Calculated properties

## KNa₂CuO₂ (I4mm, No. 107), pressurized to 12 GPa
DFT (PBEsol) results
V/N: 13.6 Å³ per atom

## NaCl-type BaTe
MACE-MPA-0 (machine-learned potential) results
V/N: 44.4 Å³ per atom
experiment: volume = 42.62 Å³/atom (diffraction)

## GaB₂N₂P (I4̄m2, No. 119), +2.4% biaxial strain parallel to (001)
DFT (LDA) results
electron band mass: 0.41 m0

## In₂GaN₃ (P3̄m1, No. 164)
DFT (PBEsol) results
K_0: 191 GPa

## fcc Ca (Fm3̄m, No. 225)
DFT (LDA) results
density of electronic states g(E) within roughly 0.2 eV on either side of the Fermi level: 1.303 states/eV per atom
Fermi-surface average of v_F: 3.434 10⁵ m/s
intraband plasma frequency ω_p (isotropic average): 3.858 eV
bulk resistivity × MFP, directional mean: 11.56 10⁻¹⁶ Ω m²

## Li₂AgSn (F4̄3m, No. 216)
PET-OMAD-S (machine-learned potential) results
remark: without LO-TO splitting
highest Γ-point phonon frequency: 337 cm^-1

## antiperovskite La₃InN
MACE-MPA-0 (machine-learned potential) results
V/N: 26.8 Å³ per atom
experiment: volume = 26.96 Å³/atom (diffraction)

## wurtzite CdS (P6₃mc, No. 186), pressurized to 1.5 GPa
DFT (PBEsol) results
K_0: 68 GPa
experiment: CdS (hexagonal, P63mc) at ambient pressure: bulk modulus = 61.4 GPa (single crystal, 293 K, Reuss value from single-crystal elastic constants)

## B3 BeTe
GW (G₀W₀@PBEsol) results
computed E_gap: 2.64 eV
experiment: band gap = 2.7 eV (zincblende)

## wurtzite AlN (P63mc), at 15 GPa
DFT (PBEsol) results
computed E_g (direct): 4.655 eV
experiment: AlN (wurtzite, P63mc) at ambient pressure: band gap = 6.28 eV (300 K)

## SnGe (F4̄3m, No. 216), +1.6% biaxial strain parallel to (001)
DFT (PBEsol) results
density of electronic states g(E) within roughly 0.2 eV on either side of the Fermi level: 0.057 states/eV per atom
isotropic shear modulus μ (Hill approximation): 30.03 GPa
isotropic Young's modulus in the Voigt–Reuss–Hill (VRH) scheme: 74.80 GPa
strain energy E_s: 3.370 meV/atom
mean biaxial stress (tension positive): 1.153 GPa
polycrystalline Poisson's ratio ν (Hill average): 0.245

## TaW₂N₃ (P6̄m2, No. 187)
DFT (r2SCAN) results
V/N: 10.4 Å³ per atom

## wurtzite SiC
GW (G₀W₀@PBE) results
computed E_g (direct): 4.994 eV
experiment: SiC (3C, F-43m): smallest direct gap = 6.0 eV (298 K)

## rock-salt BaS (Fm3̄m, No. 225), -0.5% biaxial strain parallel to (001)
DFT (PBEsol) results
computed E_g (direct): 2.098 eV
experiment: unstrained BaS (NaCl type, Fm-3m): smallest direct gap = 3.94 eV (single crystal, 2 K, direct gap at X point)

## rock-salt BaSe (Fm3̄m, No. 225)
DFT (PBE) results
K_0: 36 GPa
experiment: bulk modulus = 36 GPa (NaCl type, mean cation polyhedral modulus, equals crystal's by symmetry)

## NaIn (Fd3̄m, No. 227)
DFT (PBE) results
density of electronic states g(E) within roughly 0.2 eV on either side of the Fermi level: 0.255 states/eV per atom
Fermi-surface average of v_F: 7.460 10⁵ m/s

## Cu3Au-type PdCu₃
DFT (PBE) results
remark: doubtful
Fermi-surface average of v_F: 6.283 10⁵ m/s

## Ag₂InGe (P4/mmm, No. 123)
SevenNet-0 (machine-learned potential) results
K_0: 72 GPa

## beta-CuI (P6₃mc, No. 186)
DFT (PBEsol) results
crystal density: 6.028 g/cm³
mean nearest-neighbor separation: 2.571 angstrom
a-axis lattice constant: 4.190 angstrom
cell length c: 6.901 angstrom
average nearest-neighbor distance at the 4-coordinate I site: 2.573 angstrom
experiment: a = 4.31 Å (β (wurtzite), high-temperature phase, stable 402-440 C, high-temperature X-ray diffraction); CuI (marshite, F-43m): density = 5.63 g/cm³

## calcite-type MgCO₃, +1.6% biaxial strain parallel to (101̄0)
PET-MAD-S 1.6 (machine-learned potential) results
average κ_L at 300 K: 13.23 W/m-K
basal-plane (⊥ c) lattice thermal conductivity at T = 300 K: 13.35 W/m-K
lattice thermal conductivity κ_L along c at 300 K: 12.99 W/m-K
average κ_L at 300 K (isotopically pure): 13.53 W/m-K
experiment: unstrained MgCO3 (R-3c): thermal conductivity = 7.32 W/(m K) (polycrystal, 99% dense, 308 K, steady state); unstrained MgCO3 (magnesite, R-3c): thermal conductivity = 5.83 W/(m K) (polycrystal, 298 K), thermal conductivity = 5.83 W/(m K) (polycrystal, 298 K, average over crystal orientations)

## Mo (Im3̄m, No. 229), pressurized to 15 GPa
DFT (PBEsol) results
electron MFP at 300 K: 13.95 nm

## LiLuO2 (I41/amd)
HSE06@PBE results
computed E_gap: 6.28 eV

## SrCa3S4 (Pm-3m)
DFT (PBE) results
V/N: 24.6 Å³ per atom

## 4H hexagonal Ag, starting from the P63/mmc structure
DFT (PBE) results
V/N: 17.8 Å³ per atom
experiment: volume = 18.04 Å³/atom (diffraction)

## RuCuAl (I4mm, No. 107)
DFT (PBE) results
density of electronic states g(E) within roughly 0.2 eV on either side of the Fermi level: 0.981 states/eV per atom
Fermi-surface average of v_F: 2.939 10⁵ m/s

## MgZn₂Se₂Te (P3m1, No. 156)
DFT (PBEsol) results
θ_D from elastic constants: 231.8 K

## zinc-blende ZnSe (F-43m)
DFT (PBEsol) results
V/N: 22.4 Å³ per atom
experiment: volume = 22.55 Å³/atom (diffraction)

## B2 ZnAu (Pm-3m)
DFT (PBE) results
remark: doubtful
Fermi-surface average of v_F: 16.09 10⁵ m/s

## TaRuGe (P4/nmm, No. 129)
DFT (PBEsol) results
lowest ω_opt(Γ) (< 0 if imaginary): 95.63 cm^-1
phonon-limited in-plane resistivity ρ_ab at 300 K: 33.60 micro-ohm cm
phonon contribution to the c-axis resistivity at 300 K: 37.86 micro-ohm cm
electron-phonon coupling strength λ: 0.557
electron MFP at 300 K: 3.600 nm

## vacancy-ordered double perovskite Cs₂TeI₆
DFT (r2SCAN) results
remark: without LO-TO splitting
highest Γ-point phonon frequency: 157 cm^-1

## D022 VAl₃
DFT (PBE) results
V/N: 14.7 Å³ per atom

## ScAuGe (P6₃mc, No. 186), -3% biaxial strain parallel to (0001)
AM05 results
strain energy E_s: 30.14 meV/atom
mean biaxial stress (tension positive): -9.143 GPa